[LDA] Ge2N2O (space group Cmc21, #36): calculated VBM–CBM gap = 2.74 eV
[PBEsol] BP (space group I-4m2, #119), neutral P_B defect, +1.5% biaxial strain in the (001) plane, 32-atom supercell: calculated max. energy gap near EF = 0.396 eV, calculated HOMO-LUMO energy gap ΔEHL = 0.000 eV; vs experiment: undoped BP (adamantine, F-43m): band gap = 2.0 eV (300 K)
[PBE+D3(BJ)] SbNbS4 (space group P-6m2), I substituting for S (next to 3 Sb), 1 in 16: DOS within ~0.4 eV of EF = 0.559 states/eV per atom
[MACE-MPA-0+D3(BJ) (machine-learned potential)] low cristobalite (SiO2): volume = 14.0 Å³ per atom; vs experiment: volume = 14.35 Å³/atom (diffraction)